Simulation summary

- kutnohorite MnCaC2O6: r²SCAN maximum site-projected spin moment 4.571 μB
- ordered NaMnP0.25As0.75 in Pmm2, orthorhombic, alternating spin-up and spin-down (100) planes: GGA-PBEsol maximum site-projected spin moment 3.164 μB, E − E_FM (FM-initialized reference) -159.2 meV per Mn atom
- Bi2PrO4Br in P4/mmm, tetragonal: HSE maximum site-projected spin moment 1.833 μB
- VZr2HfSe8 in Amm2, orthorhombic: GGA-PBEsol maximum site-projected spin moment 1.136 μB
- NaKNiF4 in I4mm: PBE+U maximum site-projected spin moment 1.848 μB
- Fe2SbTe in P-6m2, hexagonal, uniaxial strain ε = -0.8% along [0001]: HSE maximum site-projected spin moment 2.525 μB
- Hf2MnCuF11 in C2/m, monoclinic: PBE+U maximum site-projected spin moment 4.700 μB
- MnLaSbO6 in P-31c, trigonal: PBE+U maximum site-projected spin moment 3.100 μB
- Eu5PbGe5 in P-6m2: PBE+U maximum site-projected spin moment 6.780 μB
- CrCuS2 in R3m, rhombohedral, ε_biax = -1% in the (0001) plane: GGA-PBEsol maximum site-projected spin moment 2.800 μB, E(ε) − E(0) 1.760 meV atom⁻¹, mean in-plane normal stress in the tension-positive convention -1.649 GPa [experiment: unstrained CrCuS2 (R3m): ordered moment = 2.37 μB (for Cr, by neutron diffraction)]
- RbFeTa2O7 in Pmc21: PBE+U maximum site-projected spin moment 4.250 μB
- WVSeTe3 in P3m1: rev-vdW-DF2 maximum site-projected spin moment 0.823 μB
- PbTi2MnO6 in R3, rhombohedral: WC maximum site-projected spin moment 4.087 μB
- CdCl2-type CoCl2 in R-3m, -0.8% uniaxial strain along [11-20]: LDA (VWN) maximum site-projected spin moment 2.483 μB [experiment: unstrained CoCl2 (rhombohedral, R-3m): ordered moment = 3 μB (for Co, neutron diffraction)]
- LiInFe4O8 in F-43m: GGA-PBE (remark: not the ground state; doubtful) maximum site-projected spin moment 3.619 μB
- Co2MgO3 in P3m1, trigonal: HSE maximum site-projected spin moment 2.661 μB
- CrI3, nanosheet: GGA-PBEsol maximum site-projected spin moment 2.920 μB
- CrBa2P2O9 in P21/m, monoclinic: r²SCAN maximum site-projected spin moment 2.210 μB
- MnYKO4 in Pbcm, orthorhombic: PBE+U maximum site-projected spin moment 3.070 μB
- VNa2KO3 in Pnma, orthorhombic: PBE+U maximum site-projected spin moment 1.820 μB
- InCr2Sr3O8 in Pmm2, orthorhombic: r²SCAN maximum site-projected spin moment 2.350 μB
- ScLaBiFeO6 in R3, +0.75% uniaxial strain along [0001]: r²SCAN (remark: not the ground state) maximum site-projected spin moment 3.853 μB, E(ε) − E(0) 0.261 meV atom⁻¹, tension-positive uniaxial stress 0.893 GPa
- HfTi2VO8 in P2: r²SCAN maximum site-projected spin moment 0.755 μB
- cubic Laves phase Co2Hf: LDA maximum site-projected spin moment 0.000 μB